Calculated properties

When LiHg$_{2}$InSe$_{2}$S$_{2}$ (space group C2) (superlattice with a 1 + 1 repeat) is calculated with r2SCAN, the density is 5.955 g/cm³, the mean distance to the nearest neighbour is 2.499 Å, the lattice constant a is 8.314 Å, the lattice constant b is 11.89 Å, the lattice constant c is 5.882 Å and the β of the conventional cell is 134.4 °.
When ordered Si$_{0.5}$Ge$_{0.5}$SeS (space group P1) (superlattice with a 1 + 1 repeat) is calculated with HSE06+D3, the density is 3.314 g/cm³, the mean distance to the nearest neighbour is 2.195 Å, the lattice constant a is 6.116 Å, the lattice constant b is 6.564 Å, the lattice constant c is 8.269 Å and the mean distance from S to its 2 nearest neighbours is 2.182 Å.
When ordered Mg$_{0.5}$Cd$_{0.5}$Te (space group Pmmn) (superlattice with a 2 + 2 repeat) is calculated with r2SCAN, the density is 5.956 g/cm³, the mean distance to the nearest neighbour is 2.984 Å, the lattice constant a is 4.264 Å, the lattice constant b is 6.004 Å, the lattice constant c is 8.536 Å and the mean distance from Cd to its 6 nearest neighbours is 3.035 Å.
We ran r2SCAN on WRu2In (space group Fm-3m) and found that its density is 13.42 g/cm³, its mean distance to the nearest neighbour is 2.720 Å, its lattice constant a is 6.282 Å and its mean distance from W to its 8 nearest neighbours is 2.720 Å.
When NbRuO$_{4}$ (space group Pmn2$_{1}$) (superlattice with a 2 + 2 repeat) is calculated with r2SCAN, the density is 6.322 g/cm³, the mean distance to the nearest neighbour is 1.926 Å, the lattice constant a is 3.095 Å, the lattice constant b is 9.420 Å, the lattice constant c is 4.648 Å and the mean distance from Ru to its 6 nearest neighbours is 2.026 Å.
When LaScAl$_{2}$O$_{6}$ (space group P4/mmm) (superlattice with a 1 + 1 repeat) is calculated with r2SCAN, the density is 5.472 g/cm³, the mean distance to the nearest neighbour is 1.984 Å, the lattice constant a is 3.702 Å, the lattice constant c is 7.393 Å, the mean distance from La to its 12 nearest neighbours is 2.657 Å and the mean distance from Sc to its 12 nearest neighbours is 2.576 Å.
When LaGaTeSe (space group Pm) (superlattice with a 4 + 4 repeat) is calculated with r2SCAN, the density is 6.265 g/cm³, the mean distance to the nearest neighbour is 2.820 Å, the lattice constant a is 8.107 Å, the lattice constant b is 4.447 Å, the lattice constant c is 12.21 Å and the β of the conventional cell is 90.17 °.
We ran r2SCAN on Pt$_{3}$PdCoNiSi$_{3}$Ge$_{3}$ (space group P1) (superlattice with a 2 + 2 repeat) and found that its density is 10.85 g/cm³, its mean distance to the nearest neighbour is 2.403 Å, its lattice constant a is 4.963 Å, its lattice constant b is 6.720 Å, its lattice constant c is 10.20 Å and its mean distance from Si to its 6 nearest neighbours is 2.467 Å.
We ran HSE06 on SrZrN$_{2}$ (space group R$\bar{3}$m) and found that its density is 5.938 g/cm³, its mean distance to the nearest neighbour is 2.361 Å, its lattice constant a is 3.363 Å, its lattice constant c is 17.72 Å and its mean distance from Zr to its 6 nearest neighbours is 2.271 Å. When it is measured, a = 3.373, c = 17.676 Å (powder X-ray diffraction).
We ran r2SCAN on TiSnS$_{4}$ (space group P222$_{1}$) (superlattice with a 2 + 2 repeat) and found that its density is 3.028 g/cm³, its mean distance to the nearest neighbour is 2.319 Å, its lattice constant a is 5.667 Å, its lattice constant b is 10.11 Å, its lattice constant c is 5.645 Å and its mean distance from Sn to its 4 nearest neighbours is 2.408 Å.
We ran r2SCAN on Zr6Si2BC (space group Amm2) (2 + 2 superlattice) and found that its density is 5.885 g/cm³, its mean distance to the nearest neighbour is 2.429 Å, its lattice constant a is 17.89 Å, its lattice constant b is 3.548 Å, its lattice constant c is 11.14 Å and its mean distance from C to its 6 nearest neighbours is 2.326 Å.
When pyrite IrO$_{2}$ is calculated with r2SCAN, the density is 12.64 g/cm³, the mean distance to the nearest neighbour is 2.006 Å, the lattice constant a is 4.902 Å and the mean distance from Ir to its 6 nearest neighbours is 2.006 Å. Experimentally, IrO2 (tetragonal, P42/mnm) has a density of 11.66 g/cm³.
When Co$_{2}$NiCuIn$_{4}$ (space group Pmm2) is calculated with PBEsol, the density is 9.649 g/cm³, the mean distance to the nearest neighbour is 2.670 Å, the lattice constant a is 3.110 Å, the lattice constant b is 4.379 Å, the lattice constant c is 8.837 Å and the mean distance from In to its 8 nearest neighbours is 2.694 Å.
When CrMoP2 (space group P-6m2) (2 + 2 superlattice) is calculated with r2SCAN, the density is 6.530 g/cm³, the mean distance to the nearest neighbour is 2.369 Å, the lattice constant a is 3.167 Å, the lattice constant c is 12.29 Å, the mean distance from Mo to its 6 nearest neighbours is 2.449 Å and the mean distance from Cr to its 6 nearest neighbours is 2.330 Å.
When NbAl (space group I4$_{1}$/amd) is calculated with r2SCAN, the density is 5.888 g/cm³, the mean distance to the nearest neighbour is 2.558 Å, the lattice constant a is 3.670 Å, the lattice constant c is 20.08 Å and the mean distance from Al to its 9 nearest neighbours is 2.704 Å.
We ran r2SCAN on InBAl$_{4}$P$_{2}$Sb$_{4}$ (space group Pmm2) (superlattice with a 1 + 1 repeat) and found that its density is 4.290 g/cm³, its mean distance to the nearest neighbour is 2.410 Å, its lattice constant a is 4.138 Å, its lattice constant b is 12.52 Å, its lattice constant c is 5.845 Å and its mean distance from In to its 4 nearest neighbours is 2.656 Å.
When YPd2SiP (space group I4mm) is calculated with r2SCAN, the density is 7.181 g/cm³, the mean distance to the nearest neighbour is 2.483 Å, the lattice constant a is 4.092 Å, the lattice constant c is 9.963 Å and the mean distance from Y to its 16 nearest neighbours is 3.163 Å.
When NbSeS (space group P3m1) (superlattice with a 1 + 1 repeat) is calculated with r²SCAN+D3(BJ), the density is 5.511 g/cm³, the mean distance to the nearest neighbour is 2.514 Å, the lattice constant a is 3.424 Å, the lattice constant c is 6.053 Å, the mean distance from Se to its 3 nearest neighbours is 2.597 Å and the mean distance from S to its 3 nearest neighbours is 2.473 Å.
We ran PBEsol on ordered Zn$_{0.5}$Cd$_{0.5}$Se (space group P3m1) (superlattice with a 3 + 3 repeat) and found that its density is 5.522 g/cm³, its mean distance to the nearest neighbour is 2.511 Å, its lattice constant a is 4.133 Å, its lattice constant c is 20.48 Å, its mean distance from Zn to its 4 nearest neighbours is 2.483 Å and its mean distance from Cd to its 4 nearest neighbours is 2.604 Å.
We ran HSE06 on B$_{2}$AsP (space group P$\bar{4}$m2) (superlattice with a 2 + 2 repeat) and found that its density is 4.227 g/cm³, its mean distance to the nearest neighbour is 2.001 Å, its lattice constant a is 3.283 Å, its lattice constant c is 9.297 Å, its mean distance from P to its 4 nearest neighbours is 1.981 Å and its mean distance from As to its 4 nearest neighbours is 2.042 Å.
When Fe$_{3}$Ge (space group Pm$\bar{3}$n) is calculated with PBEsol, the density is 8.534 g/cm³, the mean distance to the nearest neighbour is 2.336 Å, the lattice constant a is 4.538 Å and the mean distance from Ge to its 12 nearest neighbours is 2.537 Å.
When Mg$_{2}$Y$_{3}$Zn (space group P$\bar{3}$m1) is calculated with r2SCAN, the density is 4.079 g/cm³, the mean distance to the nearest neighbour is 3.189 Å, the lattice constant a is 5.260 Å, the lattice constant c is 6.469 Å and the mean distance from Zn to its 8 nearest neighbours is 3.201 Å.
We ran HSE06 on ordered MgSn$_{0.5}$Si$_{0.5}$N$_{2}$ (space group Cm) (superlattice with a 1 + 1 repeat) and found that its density is 4.260 g/cm³, its mean distance to the nearest neighbour is 1.889 Å, its lattice constant a is 10.73 Å, its lattice constant b is 3.209 Å, its lattice constant c is 5.774 Å and its β of the conventional cell is 99.55 °.
When CdZn$_{5}$Se$_{6}$ (space group R3) is calculated with r2SCAN, the density is 5.334 g/cm³, the mean distance to the nearest neighbour is 2.468 Å, the lattice constant a is 7.024 Å, the lattice constant c is 19.96 Å and the mean distance from Se to its 4 nearest neighbours is 2.489 Å.